We ran r2SCAN meta-GGA on ordered ZnSn₀.₅Ge₀.₅N₂ (Pc) and found that its formation energy per atom is -0.21 eV/atom.

We ran HSE06 hybrid DFT on Tb₂TeS₂ (Immm) and found that its formation energy per atom is -2.11 eV/atom.

We ran r2SCAN+rVV10 on HgAg₅Ba₂ (Cmcm) and found that its formation energy per atom is -0.24 eV/atom.

We ran r2SCAN meta-GGA on Ni₂PrB₂C (I4/mmm) and found that its formation energy per atom is -0.47 eV/atom.

When BaSiP₂ (I-42d) is calculated with r2SCAN meta-GGA, the formation energy per atom is -0.84 eV/atom.

When CdNa₂S₂ (P3m1) is calculated with r2SCAN+rVV10, the formation energy per atom is -1.07 eV/atom.

When Ir₂Y₆O (P2₁/c) is calculated with r2SCAN meta-GGA, the formation energy per atom is -1.22 eV/atom.

We ran r2SCAN meta-GGA on ZnCu₂GeTe₃S (Cm) and found that its formation energy per atom is -0.28 eV/atom.

We ran GGA-PBEsol on Pd₂W (Immm) and found that its formation energy per atom is -0.12 eV/atom.

When Sr₂Ge₃O₈ (C2/m) is calculated with r2SCAN meta-GGA, the formation energy per atom is -2.31 eV/atom.

When Sc2Te3 (R-3c) is calculated with r2SCAN meta-GGA, the formation energy per atom is -1.41 eV/atom.

We ran r2SCAN meta-GGA on 2H-AlAuO₂ (P6₃/mmc) and found that its formation energy per atom is -2.08 eV/atom.

We ran r2SCAN meta-GGA on ordered Hf₀.₅Ti₀.₅N (P6₃/mmc) and found that its formation energy per atom is -1.88 eV/atom.

When lead dioxide (Pnma) is calculated with r2SCAN+rVV10, the formation energy per atom is -0.97 eV/atom. Experiment gives PbO2 (plattnerite, P42/mnm) a formation enthalpy of -277.4 kJ/mol (298.15 K).

We ran r2SCAN+rVV10 on HgSb₂ (P1) (no spin) and found that its formation energy per atom is 0.07 eV/atom.

When Mo₅Au₄O₁₇ (P-1) is calculated with HSE06 hybrid DFT, the formation energy per atom is -1.35 eV/atom.

We ran HSE06 hybrid DFT on orthorhombic tin tungstate and found that its formation energy per atom is -1.83 eV/atom. When SnWO4 (phase not stated) is measured, the formation enthalpy is -2.009 eV/atom (298 K).

When ScBiS₃ (R3c) is calculated with r2SCAN+rVV10, the formation energy per atom is -1.29 eV/atom.

When alpha-LiNH2 (I-4) is calculated with r2SCAN+D4, the formation energy per atom is -0.58 eV/atom. As measured, it has a formation enthalpy of -186.3 kJ/mol (powder).

We ran r2SCAN meta-GGA on Sn₃Co₂La₉ (P-3m1) and found that its formation energy per atom is -0.49 eV/atom.

We ran r2SCAN meta-GGA on TiSi₂O₆ (C2) and found that its formation energy per atom is -3.07 eV/atom.

We ran optB86b-vdW on InSiS₃ (P-31m) and found that its formation energy per atom is -0.63 eV/atom.

When Mn14FeGa (Cmmm) is calculated with r2SCAN meta-GGA, the formation energy per atom is -0.01 eV/atom.

When Cu₃BaGe₂ (C2/m) is calculated with r2SCAN meta-GGA, the formation energy per atom is -0.27 eV/atom.

We ran r2SCAN+rVV10 on silicon monotelluride (R3m) and found that its formation energy per atom is 0.23 eV/atom.

When wurtz-stannite MgCu₂SiSe₄ is calculated with r2SCAN meta-GGA, the formation energy per atom is -0.64 eV/atom.

When scheelite-type NaTcO4 (I41/a) is calculated with r2SCAN meta-GGA, the formation energy per atom is -1.78 eV/atom.

We ran r2SCAN meta-GGA on silver subfluoride (Ag₂F) (P-3m1) and found that its formation energy per atom is -0.85 eV/atom. Measurements on it find a formation enthalpy of -50.3 kcal/mol, or -0.727 eV/atom.

When TiHf₂C₂ (C2/m) is calculated with r2SCAN meta-GGA, the formation energy per atom is -0.88 eV/atom.

When Cr₂Ba₃S₆ (R-3c) is calculated with r2SCAN meta-GGA, the formation energy per atom is -1.80 eV/atom.

We ran r2SCAN+rVV10 on Lu4In2O9 (P-3c1) and found that its formation energy per atom is -3.20 eV/atom.

We ran HSE06 hybrid DFT on AlHg₂AgSe₄ (I-42m) and found that its formation energy per atom is -0.54 eV/atom.